When C54 TiGe₂ is calculated with r2SCAN, the cell parameter a is 5.031 Å, the b is 8.617 Å and the unit cell dimension c is 8.755 Å. Measurements on it find a = 8.611, b = 5.031, c = 8.789 Å (powder XRD, on the paper's own axes).
We ran PBEsol on RbNiCl3 (P63/mmc) (remark: not the ground state) and found that its cell parameter a is 6.875 Å, its unit cell dimension c is 5.811 Å, its calculated density is 3.497 g/cm^3, its average nearest-neighbor distance is 2.581 Å and its average distance between Ni and its 6 nearest neighbours is 2.366 Å. In experiments on it, a = 6.95, c = 5.9 Å (298 K).
When the I_S defect (site 1 of 3) in HfS₃ (P2₁/m) (biaxial ε∥ = +1.5% on (001), 4.17% I) is calculated with PBE+D3(BJ), the cell parameter a is 5.121 Å, the b is 3.626 Å, the unit cell dimension c is 8.913 Å, the average nearest-neighbor distance at the doped site is 2.725 Å and the ΔV_atom/V_atom is 1.086 %.
When hexagonal Na₃Sb is calculated with PBEsol, the cell parameter a is 5.308 Å, the unit cell dimension c is 9.440 Å, the calculated density is 2.751 g/cm^3, the average nearest-neighbor distance is 3.102 Å and the average distance between Na and its 9 nearest neighbours is 3.359 Å. Measurements on it find a = 5.36, c = 9.5 Å (α, hexagonal) and a density of 2.69 g/cm³ (X-ray density).
When Te substituting for P in GaInP2 (C2/m) (1 in 18) is calculated with PBE, the cell parameter a is 6.622 Å, the b is 3.794 Å, the unit cell dimension c is 6.635 Å, the mean dopant–neighbour distance over the 6 closest atoms is 2.892 Å and the ΔV_atom/V_atom is 2.352 %.
We ran PBE+D3(BJ) on Sn2S2SeTe (P3m1) (under +1% of biaxial strain in the (0001) plane (on the ordered crystal's own axes)) and found that its cell parameter a is 3.837 Å and its unit cell dimension c is 11.94 Å.
We ran PBE+D3(BJ) on ZrNbMo2S8 (P3m1) and found that its cell parameter a is 3.280 Å and its unit cell dimension c is 23.96 Å.
When MnC2O6 (P21/c) is calculated with PBE+D3(BJ), the cell parameter a is 4.849 Å, the b is 6.781 Å, the unit cell dimension c is 7.765 Å, the calculated density is 2.301 g/cm^3, the average nearest-neighbor distance is 1.360 Å and the interaxial angle β in the conventional cell is 98.58 degrees.
We ran PBEsol on As substituting for S (next to 1 Cd and 3 Mg) in MgCdS2 (R3m) (1 in 14) and found that its cell parameter a is 4.105 Å, its unit cell dimension c is 19.67 Å, its mean dopant–neighbour distance over the 4 closest atoms is 2.604 Å and its ΔV_atom/V_atom is 1.207 %.
We ran PBE on the Bi_Ti defect in ZrTiS₄ (Pmmn) (1 out of 4) and found that its cell parameter a is 3.632 Å, its b is 4.988 Å and its mean dopant–neighbour distance over the 6 closest atoms is 2.743 Å.
We ran r2SCAN on the Zn_In defect in tetragonal TlInSe₂ (1 out of 8) and found that its cell parameter a is 8.066 Å, its unit cell dimension c is 6.885 Å, its mean dopant–neighbour distance over the 4 closest atoms is 2.522 Å and its ΔV_atom/V_atom is -3.021 %.
When IrTe2 (C2/m) is calculated with r2SCAN, the cell parameter a is 20.06 Å, the b is 4.029 Å, the unit cell dimension c is 5.401 Å, the calculated density is 10.21 g/cm^3, the average nearest-neighbor distance is 2.641 Å and the interaxial angle β in the conventional cell is 90.39 degrees. As measured, it has a = 19.945, b = 3.996, c = 5.313 Å (powder XRD, on the paper's own axes). As measured, IrTe2 (P-3m1) has a density of 10.3 g/cm³ (X-ray density).
When ZrMoSe₂Te₂ (Cm) is calculated with PBE+D3(BJ), the cell parameter a is 14.40 Å, the b is 3.213 Å, the unit cell dimension c is 6.337 Å, the calculated density is 6.965 g/cm^3, the average nearest-neighbor distance is 2.653 Å and the interaxial angle β in the conventional cell is 102.5 degrees.
When Hf3TiN4 (Pm-3m) is calculated with PBEsol, the cell parameter a is 4.436 Å.
We ran PBEsol on the Ba_Rb defect in RbAgF₃ (I4/mcm) (1 out of 6) and found that its cell parameter a is 6.191 Å, its unit cell dimension c is 8.681 Å, its mean dopant–neighbour distance over the 12 closest atoms is 2.964 Å and its ΔV_atom/V_atom is 1.409 %.
When GaAs is calculated with PBE, the cell parameter a is 5.748 Å, the calculated density is 5.059 g/cm^3, the average nearest-neighbor distance is 2.489 Å and the average distance between As and its 4 nearest neighbours is 2.489 Å. Measurements on GaAs (F-43m) find a = 5.65 Å (300 K) and a density of 5.32 g/cm³ (cubic, 298 K).
When Pt₂Pd₂GeSi₃ (Pm) is calculated with PBEsol, the cell parameter a is 5.601 Å, the b is 3.573 Å and the unit cell dimension c is 6.015 Å.
When Al4Hf3C6 (R-3m) is calculated with PBE, the cell parameter a is 3.322 Å and the unit cell dimension c is 49.01 Å.
We ran PBE on the Bi_Ge defect in SnGeO₄ (Pmn2₁) (1 out of 4) and found that its cell parameter a is 3.164 Å, its b is 9.531 Å, its unit cell dimension c is 4.718 Å, its mean dopant–neighbour distance over the 6 closest atoms is 2.187 Å and its ΔV_atom/V_atom is 6.810 %.
We ran PBE on the Sc_Hf defect in HfZr (R3̄m) (with 6.25% scandium) and found that its cell parameter a is 3.186 Å, its unit cell dimension c is 15.62 Å, its mean dopant–neighbour distance over the 12 closest atoms is 3.206 Å and its ΔV_atom/V_atom is -0.011 %.
We ran r2SCAN on the F_O defect (site 5 of 6) in CaFe₂Si₄O₁₂ (C2) (1 out of 24) (remark: not the ground state) and found that its cell parameter a is 9.711 Å, its b is 8.834 Å, its unit cell dimension c is 5.295 Å, its average nearest-neighbor distance at the doped site is 1.634 Å and its ΔV_atom/V_atom is 1.057 %.
We ran PBE+D3(BJ) on rhombohedral Sb2Te3 (R-3m) and found that its cell parameter a is 4.278 Å and its unit cell dimension c is 30.08 Å. As measured, Sb2Te3 (R-3m) has a = 4.25, c = 30.4 Å (tetradymite type, hexagonal axes).
When Mo₂Te₃S (Cm) is calculated with r2SCAN+rVV10, the cell parameter a is 28.58 Å, the b is 3.444 Å, the unit cell dimension c is 5.953 Å, the calculated density is 7.014 g/cm^3, the average nearest-neighbor distance is 2.563 Å and the interaxial angle β in the conventional cell is 101.3 degrees.
We ran PBE on Ti₂NbN₃ (I4/mmm) and found that its cell parameter a is 3.054 Å and its unit cell dimension c is 12.91 Å.
We ran PBE on ZnSiSb2 (P3m1) and found that its cell parameter a is 4.318 Å, its unit cell dimension c is 7.093 Å, its calculated density is 4.886 g/cm^3, its average nearest-neighbor distance is 2.617 Å and its minimum interatomic distance is 2.582 Å.
We ran PBEsol on Fe₂Co₃Pt₃ (P4̄m2) and found that its cell parameter a is 3.690 Å and its unit cell dimension c is 7.384 Å.
We ran PBE on BaSrTi2O6 (Fm-3m) and found that its cell parameter a is 7.976 Å, its calculated density is 5.455 g/cm^3, its average nearest-neighbor distance is 2.159 Å and its average distance between Ti and its 6 nearest neighbours is 1.994 Å.
We ran PBE on Cd2Hg2S3Se (P3m1) and found that its cell parameter a is 4.264 Å, its unit cell dimension c is 13.91 Å, its calculated density is 6.072 g/cm^3, its average nearest-neighbor distance is 2.593 Å and its minimum interatomic distance is 2.569 Å.
We ran PBE+D3(BJ) on Zr2S3Se (P3m1) and found that its cell parameter a is 3.656 Å and its unit cell dimension c is 11.56 Å.
We ran r2SCAN on Hf₄ZrTi₂IrSi₈ (Pm) and found that its cell parameter a is 6.635 Å, its b is 3.779 Å, its unit cell dimension c is 10.22 Å and its interaxial angle β in the conventional cell is 90.59 degrees.
When CdHgSe₂ (P3m1) is calculated with PBEsol, the cell parameter a is 4.329 Å and the unit cell dimension c is 7.062 Å.
We ran PBEsol on B₃As₂Sb (P3m1) and found that its cell parameter a is 3.485 Å and its unit cell dimension c is 8.547 Å.